DFT results

At the DFT-r2SCAN level, Pd$_2$PtAu in P4/mmm, #123 (lattice parameters set to Pd$_2$CoAu values) (remark: without LO-TO splitting) shows a highest-frequency Γ mode without LO–TO splitting of 225 cm-1.

At the Stillinger-Weber (force field) level, Hg$_2$Cd$_3$S$_4$Se in R3m, #160 (remark: without LO-TO splitting) shows a highest-frequency Γ mode without LO–TO splitting of 375 cm-1.

At the DFT-PBEsol level, La2AsSe in R-3m (remark: without LO-TO splitting) shows a highest-frequency Γ mode without LO–TO splitting of 181 cm-1.

At the DFT-r2SCAN level, Ga3Al2P3Sb2 in R3m (remark: without LO-TO splitting) shows a highest-frequency Γ mode without LO–TO splitting of 442 cm-1.

At the SevenNet-l3i5 (machine-learned potential) level, CsCl-type iron monoaluminide (remark: without LO-TO splitting) shows a highest-frequency Γ mode without LO–TO splitting of 338 cm-1.

At the DFT (LDA) level, CaYPt2 in P4/mmm (+1.5% uniaxial strain along [001]) (remark: without LO-TO splitting) shows a highest-frequency Γ mode without LO–TO splitting of 241 cm-1.

At the DFT-r2SCAN level, TaRuNiCu in Pmmm, #47 (remark: without LO-TO splitting) shows a highest-frequency Γ mode without LO–TO splitting of 261 cm-1.

According to DFT-r2SCAN, AlSe (aluminum monoselenide) in Pnnm, #58 (remark: without LO-TO splitting) has a highest-frequency Γ mode without LO–TO splitting of 440 cm-1.

At the DFT-r2SCAN level, TaGe$_2$ (tantalum digermanide) in P6$_4$22, #181 (lattice parameters set to TaSi$_2$ values) (remark: without LO-TO splitting) shows a highest-frequency Γ mode without LO–TO splitting of 294 cm-1.

According to DFT-HSE06, ScSnIO$_6$ in P312, #149 (remark: without LO-TO splitting) has a highest-frequency Γ mode without LO–TO splitting of 699 cm-1.

According to DFT-PBEsol, CsRbAuSb in P21/m (remark: without LO-TO splitting) has a highest-frequency Γ mode without LO–TO splitting of 178 cm-1.

According to DFT-r2SCAN, In$_2$Ga$_2$N$_3$Sb in R3m, #160 (remark: without LO-TO splitting) has a highest-frequency Γ mode without LO–TO splitting of 620 cm-1.

At the DFT-PBEsol level, Pb$_4$Ge$_3$Sn in P3m1, #156 (remark: without LO-TO splitting) shows a highest-frequency Γ mode without LO–TO splitting of 204 cm-1.

According to DFT-PBEsol, Ca$_5$B$_3$O$_9$F in Cm, #8 (uniaxially strained by +0.75% along [010]) (remark: without LO-TO splitting) has a highest-frequency Γ mode without LO–TO splitting of 1321 cm-1.

At the DFT-PBEsol level, Ba$_3$Ag$_2$Cd$_2$As$_4$ in P$\bar{3}$m1, #164 (lattice parameters set to Ba$_3$Au$_2$Cd$_2$As$_4$ values) (remark: without LO-TO splitting) shows a highest-frequency Γ mode without LO–TO splitting of 177 cm-1.

According to SevenNet-0 (machine-learned potential), Cu2MnSiSe4 in I-42m (remark: without LO-TO splitting) has a highest-frequency Γ mode without LO–TO splitting of 360 cm-1.

According to BEEF-vdW, Hf$_2$SnSiO$_8$ in Cmm2, #35 (remark: without LO-TO splitting) has a highest-frequency Γ mode without LO–TO splitting of 791 cm-1.

In the lab, LaCuO2 (3-layer polytype, R-3m) shows a highest zone-centre phonon of 652 cm⁻¹ (powder, Raman). At the DFT-PBEsol level, LaCuO$_2$ in P6$_3$/mmc, #194 (remark: without LO-TO splitting) shows a highest-frequency Γ mode without LO–TO splitting of 712 cm-1.

According to r2SCAN+D3(BJ), 3R-YCuO$_2$ (+2% [11$\bar{2}$0] uniaxial strain, lateral dimensions fixed) (remark: without LO-TO splitting) has a highest-frequency Γ mode without LO–TO splitting of 674 cm-1.

According to r2SCAN+D3(BJ)-ATM, Cs2NaInH6 in Fm-3m (at 1.5 GPa) (remark: without LO-TO splitting) has a highest-frequency Γ mode without LO–TO splitting of 1405 cm-1.

At the r2SCAN+D3(BJ) level, MgPb$_2$I$_6$ in C2/m, #12 (uniaxially strained by -3% along [010]) (remark: without LO-TO splitting) shows a highest-frequency Γ mode without LO–TO splitting of 215 cm-1.

At the DFT-r2SCAN level, K2NaLiZn2Se4 in C222 (remark: without LO-TO splitting) shows a highest-frequency Γ mode without LO–TO splitting of 396 cm-1.

At the PET-OMat-S (machine-learned potential) level, Ga$_5$P$_4$As in R3m, #160 (remark: without LO-TO splitting) shows a highest-frequency Γ mode without LO–TO splitting of 370 cm-1.

At the PET-MAD-S 1.6 (machine-learned potential) level, CaAl2C2 in P-3m1 (remark: without LO-TO splitting) shows a highest-frequency Γ mode without LO–TO splitting of 588 cm-1.

At the r2SCAN+D3(BJ) level, BaRaCaWO$_6$ in F$\bar{4}$3m, #216 (remark: without LO-TO splitting) shows a highest-frequency Γ mode without LO–TO splitting of 834 cm-1.

According to DFT-r2SCAN, BeZn$_2$S$_2$Te in Imm2, #44 (remark: without LO-TO splitting) has a highest-frequency Γ mode without LO–TO splitting of 518 cm-1.

According to MACE-MPA-0 (machine-learned potential), Ta$_2$Pb in I4/mmm, #139 (under biaxial strain of -2.4% in the (110) plane) (remark: without LO-TO splitting) has a highest-frequency Γ mode without LO–TO splitting of 163 cm-1.

When GaSb (F-43m) is measured, the highest zone-centre phonon is 225.6 cm⁻¹ (zinc blende, Raman scattering). According to N12, zinc-blende GaSb in F-43m (remark: without LO-TO splitting) has a highest-frequency Γ mode without LO–TO splitting of 217 cm-1.

At the DFT-r2SCAN level, Ti2Pt2GeSi in R3m (-3% biaxial strain in the (0001) plane) (remark: without LO-TO splitting) shows a highest-frequency Γ mode without LO–TO splitting of 335 cm-1.

At the DFT-PBEsol level, Ba$_3$GeO in Pm$\bar{3}$m, #221 (remark: without LO-TO splitting) shows a highest-frequency Γ mode without LO–TO splitting of 192 cm-1.

At the DFT-PBEsol level, CuSnAsSe in R3m, #160 (remark: without LO-TO splitting) shows a highest-frequency Γ mode without LO–TO splitting of 240 cm-1.

At the DFT-PBEsol level, chalcopyrite-type zinc tin antimonide (uniaxially strained by -3% along [110]) (remark: without LO-TO splitting) shows a highest-frequency Γ mode without LO–TO splitting of 208 cm-1.